Simulation summary

| Formula | Symmetry | System | Theory | Remark | Result | lab value |
|---|---|---|---|---|---|---|
| MgB2Si2 | #14 | V_Mg×, cell size N_atoms = 30 | DFT-r2SCAN | - | mean outward shift of the defect site's first shell of neighbours -0.018 Å; largest shift of a host atom 0.128 Å | - |
| MoCoNiSi6 | #107 | - | MACE-MPA-0 (machine-learned potential) | - | volume 13.8 Å³ per atom | - |
| ordered MnSb0.25As0.75 | #187 | - | PET-OMat-S (machine-learned potential) | - | elastic Debye temperature 290.5 K | - |
| Rb2PtI6 | #225 | - | DFT-PBEsol | - | volume 38.3 Å³ per atom | volume = 39.20 Å³/atom (diffraction) |
| SnSi2Ge3 | #8 | B_Si (site 2 of 3), 1 in every 12 substituted | DFT-PBEsol | - | computed gap between filled and empty levels 0.000 eV | - |
| Na5SrCaP3 | I-4m2 | (100) surface, 5.0 Å film | rSCAN | - | computed band gap 0.83 eV | - |
| MgSiO3 | #12 | - | DFT-PBEsol | - | volume 10.0 Å³ per atom | MgSiO3 (Pbca): volume = 10.41 Å³/atom (diffraction) |
| ScIn2GaO6 | #146 | In_Sc×, cell size N_atoms = 40 | DFT-PBEsol | - | mean outward shift of the defect site's first shell of neighbours 0.045 Å; largest shift of a host atom 0.064 Å | - |
| ordered Ga0.6Al0.4P0.8As0.2 | #44 | (100) surface, 7.9 Å thick film | SCAN | - | electron affinity 4.10 eV | - |
| TaN | #164 | V_N×, N-rich limit, 36-atom supercell | WC | doubtful: it includes the strain energy of another functional's geometry | formation energy 4.58 eV | - |
| HfTi2NbSi8 | #6 | V_Ti× (site 1 of 2), cell size N_atoms = 24 | DFT-PBEsol | - | density of states within about 0.4 eV of the Fermi level 0.256 states/eV per atom | - |
| Li2ClF | #123 | (110) surface, 7.1 Å thick film | DFT-r2SCAN | - | electron affinity 0.72 eV | - |